InBi (P6₃/mmc) / PET-OMat-S (machine-learned potential) / θ_D from the mean sound velocity 90.64 K; vs experiment: InBi (P4/nmm): Debye temperature 139.8 K (calorimetric, low-temperature specific heat)